First-principles data

We ran DFT-PBEsol on zinc-blende GaSb in F-43m and found that its volume per atom is 28.5 A^3/atom.
We ran HSE06@PBE on tetragonal potassium niobate (+1% uniaxial deformation along [100]) and found that its calculated Eg (direct) is 4.269 eV.
We ran PET-OMat-S (machine-learned potential) on SrAl₂Ag in P4/mmm, no. 123 and found that its lowest Γ-point phonon frequency excluding acoustic modes (imaginary reported as negative) is 82.27 cm⁻¹.
We ran rigid-ion Morse (force field) on ordered Mg₀.₂₅Zn₀.₇₅O in Pm, no. 6 (under an applied pressure of 4 GPa) and found that its volume per atom is 11.4 A^3/atom.
We ran DFT-PBE on HfWVC3 in P-3m1 (at 5 GPa) and found that its electronic density of states near the Fermi level (within about 0.4 eV) is 0.429 states/eV per atom.
When magnesium germanium nitride in P3m1, no. 156 ([0001] axis strained by +3%, remaining dimensions unchanged) is calculated with DFT-PBEsol, the strain energy is 8.815 meV atom⁻¹ and the applied uniaxial stress (σ > 0 for tension) is 7.791 GPa.
In experiments on unstrained Si3N4 (P31c), the optical gap is 5.6 eV (powder, diffuse reflectance edge). When alpha-silicon nitride (+1% (0001) biaxial strain) is calculated with HSE06@PBE, the calculated Eg (direct) is 5.988 eV.
When GaAl4As4Sb in R3m is calculated with DFT-PBEsol (remark: without LO-TO splitting), the highest Γ-point phonon frequency is 369 cm⁻¹.
We ran DFT-r2SCAN on TiTaC₂ in P4/mmm, no. 123 (remark: without LO-TO splitting) and found that its highest Γ-point phonon frequency is 626 cm⁻¹.
When WAlN₂ in P3m1, no. 156 is calculated with revPBE (remark: doubtful: it includes the strain energy of another functional's geometry), the formation energy from the elements is -0.41 eV per atom.
We ran DFT (LDA) on SbB₅N₆ in P3m1, no. 156 and found that its electronic density of states near the Fermi level (within about 0.4 eV) is 0.059 states/eV per atom.
Experimentally, VO2 (monoclinic, P21/c) has a density of 4.65 g/cm³ (X-ray density). When vanadium dioxide in I4₁/amd, no. 141 is calculated with DFT-PBEsol, the mass density is 4.324 g cm⁻³, the average nearest-neighbor distance is 1.903 angstrom, the unit cell dimension a is 3.736 angstrom, the c-axis length is 9.130 angstrom and the mean distance between the vanadium site and the 6 closest atoms is 1.908 angstrom.